Computed values

DFT-r2SCAN run on W5Co2MnNi2 in P4/mmm finished: computed band gap = 0.00 eV
DFT-HSE06 run on trigonal Al₄TeSeS₂ in P3m1, +0.5% equibiaxial strain in (0001) finished: computed minimum direct band gap = 1.945 eV
EAM (force field) run on tetragonal CoNi₄Al₅ in P4/mmm, -0.5% uniaxial deformation along [100] finished: atomic volume = 11.4 Å³/atom
DFT-r2SCAN run on Tl2TiF6 in P-3m1 finished: atomic volume = 16.0 Å³/atom
DFT-PBEsol run on orthorhombic Co₂SSe in C222, constrained to the Fe₂SSe lattice finished: net magnetic moment μ = 0.00 μB/atom
PBEsol+U run on cubic La₂FeAlO₆ in Fm3̄m finished: net magnetic moment μ = 0.50 μB/atom
PBE0 run on orthorhombic Cs₃Cl₂Br in Immm finished: computed band gap = 6.36 eV
MACE-MPA-0 (machine-learned potential) run on orthorhombic Ge₂O₃ in Cmcm (remark: doubtful: it includes the strain energy of another functional's geometry) finished: formation energy from the elements = -1.47 eV per atom
DFT (LDA) run on rhombohedral BiSbTe₃ in R3m finished: bulk modulus B0 = 42 GPa
DFT (LDA) run on NbTe2, sheet finished: work function φ = 4.83 eV
PET-MAD-S 1.6 (machine-learned potential) run on tetragonal Cs₄SnPbCl₁₂ in P4/mmm finished: atomic volume = 32.2 Å³/atom
DFT-r2SCAN run on trigonal Ge₂ScGaTe₅ in P3m1 finished: near-Fermi-level density of states (DOS, window half-width ≈ 0.2 eV) = 0.336 states/eV per atom
DFT-PBE run on tetragonal Cd₂SSe in P4̄m2, -1% uniaxial deformation along [100] finished: min. optical phonon freq. at Γ (imag. as negative) = 46.20 cm⁻¹
SevenNet-l3i5 (machine-learned potential) run on hexagonal WN in P6₃mc finished: bulk modulus B0 = 293 GPa; vs experiment: WN (P-6m2): bulk modulus = 383 GPa
DFT-PBE run on KGdRu2S6 in P4/mmm finished: near-Fermi-level density of states (DOS, window half-width ≈ 0.2 eV) = 0.930 states/eV per atom, spin polarisation near the Fermi level = 3.19 %
PET-OMat-S (machine-learned potential) run on α-Ta5Si3 in I4/mcm finished: atomic volume = 16.0 Å³/atom; vs experiment: volume = 15.76 Å³/atom (diffraction)
DFT-PBE run on monoclinic MnFe₅Sn₂Ge₂ in Cm, +2% uniaxial deformation along [100] finished: near-Fermi-level density of states (DOS, window half-width ≈ 0.2 eV) = 0.538 states/eV per atom, spin polarisation near the Fermi level = -3.17 %, largest single-site spin moment (m_max) = 2.153 Bohr magnetons, ΔE vs. the undeformed cell = 3.731 meV per atom, uniaxial stress σ (positive in tension) = 3.810 GPa
DFT-r2SCAN run on trigonal Cu₂MgHfS₄ in P3̄m1 (remark: doubtful: it includes the strain energy of another functional's geometry) finished: formation energy from the elements = -0.92 eV per atom
DFT-r2SCAN run on rock-salt BaSe, at 1.5 gigapascals finished: orientationally averaged effective hole mass (harmonic average) = 0.492 m0
LDA+U run on Cu2InAlSe4 in P-3m1 (remark: without LO-TO splitting) finished: highest phonon wavenumber at q = 0 (without LO–TO splitting) = 366 cm⁻¹
SevenNet-l3i5 (machine-learned potential) run on rhombohedral SnLa₂TiO₆ in R3̄ finished: formation energy from the elements = -2.79 eV per atom
PET-MAD-S 1.6 (machine-learned potential) run on La3Ni4Si4 in Immm, +1% biaxial strain in the (001) plane, other dimensions held finished: ΔE vs. the undeformed cell = 2.386 meV per atom, mean in-plane stress σ∥ (positive = tensile) = 2.015 GPa
rSCAN run on tetragonal Ba₂SrSn₃O₉ in P4/mmm finished: atomic volume = 13.8 Å³/atom
PET-MAD-S 1.6 (machine-learned potential) run on R8 Ge in R-3 finished: transverse sound velocity vt of the polycrystalline aggregate = 2.715 km/s, Debye temperature from elastic constants = 324.1 K; vs experiment: Ge (Fd-3m): transverse speed of sound = 3.1 km/s (293 K); Ge (phase not stated): Debye temperature = 367 K (100 K, calorimetric)
PBE+D3(BJ) run on orthorhombic Al₄PAs₂Sb in Pmm2, -1% uniaxial deformation along [001] finished: computed band gap = 0.95 eV
MACE-MPA-0 (machine-learned potential) run on MnP-type NiSi in Pnma finished: formation energy from the elements = -0.51 eV per atom; vs experiment: formation enthalpy = -21.41 kcal/mol (298 K)
DFT-PBE run on trigonal Co₃NiSiPb in P3m1, -0.5% uniaxial deformation along [0001] finished: near-Fermi-level density of states (DOS, window half-width ≈ 0.2 eV) = 1.186 states/eV per atom, spin polarisation near the Fermi level = -46.43 %, largest single-site spin moment (m_max) = 0.898 Bohr magnetons
rVV10 run on trigonal WTaS₂Te₂ in P3m1 finished: computed band gap = 0.00 eV
PET-MAD-S 1.6 (machine-learned potential) run on rhombohedral YInGa₂N₄ in R3m (remark: without LO-TO splitting) finished: highest phonon wavenumber at q = 0 (without LO–TO splitting) = 644 cm⁻¹
DFT-PBE run on scheelite LaNbO₄, +2% (001) biaxial strain, out-of-plane dimension fixed finished: average nearest-neighbor distance = 1.992 Å, shortest center-to-vertex distance in the O coordination polyhedron = 1.882 Å, longest O–neighbour distance in the first coordination sphere = 1.882 Å
DFT-r2SCAN run on B2 TiRu in Pm-3m, +2.4% uniaxial strain along [110] finished: atomic volume = 14.6 Å³/atom; vs experiment: unstrained TiRu (Pm-3m): volume = 14.42 Å³/atom (diffraction)
PW91 run on monoclinic CuIn₄ in C2/m finished: near-Fermi-level density of states (DOS, window half-width ≈ 0.2 eV) = 0.442 states/eV per atom